DFT results

Compound & Space group & experiment & Functional & Remark & Result \\
\hline
yttrium cadmium germanide Y2CdGe2 & #127 & - & r2SCAN & - & shortest Ge–Ge distance 2.50 Å; shortest Cd–Ge bond length 2.90 Å; shortest Y–Ge bond length 2.94 Å \\
EuPt2As2 & P4/nmm & - & r2SCAN & - & DOS-weighted average of E − EF over occupied As 4s states -11.74 eV; occupation n_4p per As atom 3.4; DOS-weighted average of E − EF over occupied As 4p states -4.46 eV \\
calcium zirconium tantalum nitride Ca2ZrTaN4 & #10 & - & r2SCAN & - & mean Bader basin volume V_Bader of Ca 11.4 Å³; mean Bader basin volume V_Bader of Zr 10.9 Å³; mean Bader basin volume V_Bader of Ta 10.8 Å³; mean Bader basin volume V_Bader of N 14.0 Å³ \\
PrAg2Ge2 & I4/mmm & - & r2SCAN & 4f levels left out & computed electronic band gap 0.0 eV \\
Tl9AmPo6 & #87 & - & r2SCAN+rVV10 & - & Am 6d projected DOS at the Fermi level (states/eV per Am atom) 0.086; Am 5f projected DOS at the Fermi level (states/eV per Am atom) 2.27; Tl 6s projected DOS at the Fermi level (states/eV per Tl atom) 0.058; Tl 6p projected DOS at the Fermi level (states/eV per Tl atom) 0.047; Po 6p projected DOS at the Fermi level (states/eV per Po atom) 0.41 \\
AgAuTe2Se2 & P2/c & - & r2SCAN+rVV10 & - & modulus of elasticity in shear 19.0 GPa; E 49.3 GPa; negative ratio of transverse to axial strain 0.30; crystal density 7.71 g/cm3; bulk modulus under hydrostatic loading 38.2 GPa; universal elastic anisotropy index 1.0 \\
KCsB2Br8 & #147 & - & r2SCAN+rVV10 & - & cell volume per atom 31 Å³ per atom \\
barium stannate (BaSnO3) & #148 & BaSnO3 (Pm-3m): quadrupole coupling 6.1 MHz (for O, for ¹⁷O, by nuclear magnetic resonance) & r2SCAN & - & EFG Vzz (O) 5.75 ×10²¹ V/m²; asymmetry parameter η of the O EFG tensor 0.81; modulus of the oxygen nuclear quadrupole coupling e²Qq/h 3.56 MHz; highest O NQR frequency 0.970 MHz \\
holmium trihydride (HoH3) & #165 & - & r2SCAN & - & electronic density of states at the Fermi level N(EF) 0.006 per eV per atom \\
ScPd7Au4 & P-1 & - & r2SCAN & - & occupation n_3d per Sc atom 1.6; DOS-weighted average of E − EF over occupied Sc 3d states -2.92 eV; occupation n_4d per Pd atom 9.4; DOS-weighted average of E − EF over occupied Pd 4d states -2.40 eV; occupation n_5d per Au atom 9.7; DOS-weighted average of E − EF over occupied Au 5d states -4.27 eV \\
Sr9Ni7O21 & R-3c & - & r2SCAN+U & - & occupation n_3d per Ni atom 8.0; occupied Ni 3d band centre relative to the VBM -3.58 eV; occupation n_2p per O atom 5.1; occupied O 2p band centre relative to the VBM -2.35 eV \\
Ti-Pd-Au compound Ti3PdAu & #107 & - & r2SCAN & - & bulk modulus B0 140 GPa \\